GGA-PBEsol gives Zn2Y in P6/mmm a DOS within ~0.2 eV of E_F of 0.733 states/eV per atom, an avg. Fermi velocity v_F of 4.587 10⁵ m/s, a Voigt–Reuss–Hill shear modulus of 43.83 GPa, a Young's modulus (Voigt–Reuss–Hill average) of 110.2 GPa, an elastic modulus C11 of 156.8 GPa and an elastic modulus C12 of 47.15 GPa.

rVV10 predicts that CaAs2 in Cmcm (remark: doubtful) has a DOS within ~0.2 eV of E_F of 0.220 states/eV per atom.

r2SCAN+rVV10 gives Ag2Sn in Cmcm a DOS within ~0.2 eV of E_F of 0.275 states/eV per atom.

HSE12+SOC predicts that CaGaSi in Pmmm has a DOS within ~0.2 eV of E_F of 0.266 states/eV per atom.

HSE06 hybrid DFT gives Ti3In2Al in P4/mmm a DOS within ~0.2 eV of E_F of 0.539 states/eV per atom.

r2SCAN+D3(BJ)-ATM predicts that Au3In in Pmmn (-3% uniaxial strain along [001]) has a DOS within ~0.2 eV of E_F of 0.309 states/eV per atom and a uniaxial stress σ (positive in tension) of -1.640 GPa.

vdW-DF2 predicts that LaCoGa5 in P4/mmm has a DOS within ~0.2 eV of E_F of 0.493 states/eV per atom.

TM gives ScTi5 in P-62m a DOS within ~0.2 eV of E_F of 0.957 states/eV per atom.

v2-sregTM gives YRhIn2 in Cmcm (+0.8% biaxial strain in the (100) plane) a DOS within ~0.2 eV of E_F of 0.571 states/eV per atom.

HSE03 predicts that ordered Sn0.25Ge0.625Si0.125 in R3m has a DOS within ~0.2 eV of E_F of 0.092 states/eV per atom.

r2SCAN meta-GGA gives TaSi in Cmcm a DOS within ~0.2 eV of E_F of 0.469 states/eV per atom.

GGA-PBEsol predicts that ordered InSb0.75As0.25 in P3m1 has a DOS within ~0.2 eV of E_F of 0.044 states/eV per atom.

OFR2 predicts that D019 MoIr3 ((11-20) biaxial strain, ε = -1.2%) has a DOS within ~0.2 eV of E_F of 0.586 states/eV per atom, an elastic strain energy of 10.00 meV/atom and an avg. in-plane stress (+ = tension) of -9.321 GPa.

DFT-LDA predicts that β-FeB in Pnma has a DOS within ~0.2 eV of E_F of 0.829 states/eV per atom, a spin polarization ratio near the Fermi energy of -74.50 % and a highest spin magnetic moment among all atomic sites of 1.169 Bohr magnetons. Experiment gives it an ordered moment of 1.1 μB (for Fe, 4 K, magnetisation).

GGA-PBEsol gives LaPtSb in P3m1 a DOS within ~0.2 eV of E_F of 0.422 states/eV per atom, an avg. Fermi velocity v_F of 3.855 10⁵ m/s, a Voigt–Reuss–Hill shear modulus of 33.44 GPa, a Young's modulus (Voigt–Reuss–Hill average) of 89.88 GPa, an elastic modulus C11 of 178.0 GPa and an elastic modulus C12 of 127.6 GPa.

HSE06 hybrid DFT gives L12 NbRu3 in Pm-3m ((111) biaxial strain, ε = -2.4%) a DOS within ~0.2 eV of E_F of 0.844 states/eV per atom, an avg. Fermi velocity v_F of 6.252 10⁵ m/s, an elastic strain energy of 35.30 meV/atom and an avg. in-plane stress (+ = tension) of -17.36 GPa.

GGA-PBEsol gives CoNiAgAl in Pmm2 a DOS within ~0.2 eV of E_F of 0.890 states/eV per atom, an avg. Fermi velocity v_F of 2.479 10⁵ m/s, a spin polarization ratio near the Fermi energy of -40.02 %, a Voigt–Reuss–Hill shear modulus of 54.76 GPa, a Young's modulus (Voigt–Reuss–Hill average) of 147.4 GPa and a highest spin magnetic moment among all atomic sites of 0.835 Bohr magnetons.

HSE06 hybrid DFT predicts that Sc6Sn2C in P-3m1 (in the unit cell of Sc6Sn2O) has a DOS within ~0.2 eV of E_F of 0.921 states/eV per atom.

HISS gives ordered Fe3Sn0.5Ge0.5 in P4/mmm (in the unit cell of Fe6GaGe) a DOS within ~0.2 eV of E_F of 0.281 states/eV per atom, a spin polarization ratio near the Fermi energy of -27.36 % and a highest spin magnetic moment among all atomic sites of 3.221 Bohr magnetons.

WC predicts that Nb2Mn in I4/mcm has a DOS within ~0.2 eV of E_F of 1.318 states/eV per atom, a spin polarization ratio near the Fermi energy of -0.29 % and a highest spin magnetic moment among all atomic sites of 0.951 Bohr magnetons.

DFT-LDA gives Ti4NbCo in P4/mmm a DOS within ~0.2 eV of E_F of 1.249 states/eV per atom and a highest spin magnetic moment among all atomic sites of 0.000 Bohr magnetons.

HSE06 hybrid DFT predicts that La2Sb in P4/nmm has a DOS within ~0.2 eV of E_F of 0.817 states/eV per atom.

HSE12+SOC predicts that NiRhAl2 in P3m1 (on the lattice of NiCuAl2) has a DOS within ~0.2 eV of E_F of 0.373 states/eV per atom and an avg. Fermi velocity v_F of 5.969 10⁵ m/s.

r2SCAN+SOC gives MnCu2Al in Fm-3m (in the unit cell of MnNi2Al) a DOS within ~0.2 eV of E_F of 0.280 states/eV per atom, a highest spin magnetic moment among all atomic sites of 3.673 Bohr magnetons and a maximum on-site orbital magnetic moment (absolute value) of 0.004 Bohr magnetons. When unstrained MnCu2Al (Fm-3m) is measured, the ordered moment is 3.7 μB (for Mn, 77 K, neutron diffraction).

GFN1-xTB (tight binding) gives ordered Sn0.5Ge3.5C in I-4m2 a DOS within ~0.2 eV of E_F of 0.216 states/eV per atom.

DFT-LDA predicts that SrAuO2 in P4/mmm has a DOS within ~0.2 eV of E_F of 0.117 states/eV per atom.

HSE06 hybrid DFT gives CaGa3Al in I4mm (in the unit cell of BaGa3Al) a DOS within ~0.2 eV of E_F of 0.213 states/eV per atom.

DFT-LDA predicts that NiPSe in P3m1 (in the unit cell of NiPTe) has a DOS within ~0.2 eV of E_F of 0.355 states/eV per atom and an avg. Fermi velocity v_F of 6.288 10⁵ m/s.

r2SCAN+SOC gives ScPtZn in P-62m a DOS within ~0.2 eV of E_F of 0.673 states/eV per atom.

HSE06 hybrid DFT predicts that RhPt2Zn in I-4m2 has a DOS within ~0.2 eV of E_F of 0.957 states/eV per atom and an avg. Fermi velocity v_F of 2.738 10⁵ m/s.

r2SCAN meta-GGA gives CaMgAu2 in P4/mmm a DOS within ~0.2 eV of E_F of 0.386 states/eV per atom and an avg. Fermi velocity v_F of 8.652 10⁵ m/s.

TM gives Zr3W in Pm-3n a DOS within ~0.2 eV of E_F of 1.608 states/eV per atom.